| Formula | Space group | System | Method | Result | experiment |
|---|---|---|---|---|---|
| AlGa2Ta | - | (100)-oriented film, thickness ~8 Å, Tl replacing the outermost Al atoms | MS2 | work function Φ 4.42 eV | - |
| stishovite (SiO2) | P42/mnm | (100) surface, 8.4 Å film | DFT (PBE) | theoretical bandgap energy 4.72 eV | bulk SiO2 (P42/mnm): optical gap 8.75 eV (single crystal, 290 K, optical absorption threshold) |